Task: estimate the MACE-MPA-0 (machine-learned potential) result for TiAl3-type Pd₃Ta.
Answer: volume 15.5 Å3/atom
When Pd3Ta (I4/mmm) is measured, the volume is 15.01 Å³/atom (diffraction).

Task: estimate the Tersoff (force field) result for GeSi₉ (R3m) ((0001) biaxial strain, ε = -1.5%).
Answer: volume 19.8 Å3/atom

Task: estimate the rev-vdW-DF2 result for SnPbPAs (R3m).
Answer: volume 32.3 Å3/atom

Task: estimate the PBEsol result for Zn₂SrSb₂ (P3̄m1).
Answer: volume 26.2 Å3/atom
In experiments on it, the volume is 27.06 Å³/atom (diffraction).

Q: What does PET-MAD-S 1.6 (machine-learned potential) give for cubic potassium tin triiodide (1.5 GPa)?
A: The volume is 43.8 Å3/atom.

Q: What does PBEsol give for HgCd₄Se₅ (P3m1) ((0001) biaxial strain, ε = +1.2%)?
A: The volume is 28.8 Å3/atom.

Task: estimate the PET-MAD-S 1.6 (machine-learned potential) result for Nb₂SrBa₃O₉ (P3̄m1).
Answer: volume 15.7 Å3/atom
Experiment gives Nb2SrBa3O9 (P63/mmc) a volume of 16.33 Å³/atom (diffraction).

Task: estimate the LDA result for Ti₃ZrN₄ (Cmmm).
Answer: volume 9.7 Å3/atom

Q: What does PBEsol give for GePb₇ (P4̄3m)?
A: The volume is 38.3 Å3/atom.

Task: estimate the MACE-MPA-0 (machine-learned potential) result for MgNi2O4 (Fd-3m).
Answer: volume 10.4 Å3/atom

Q: What does SevenNet-l3i5 (machine-learned potential) give for ScAgSb₂O₇ (I4̄m2) (2.5 GPa)?
A: The volume is 14.0 Å3/atom.

Task: estimate the r²SCAN+rVV10 result for CoF2 (P42/mnm) (+0.8% biaxial strain in the (001) plane).
Answer: volume 11.5 Å3/atom
Experiment gives unstrained CoF2 (P42/mnm) a volume of 11.68 Å³/atom (diffraction).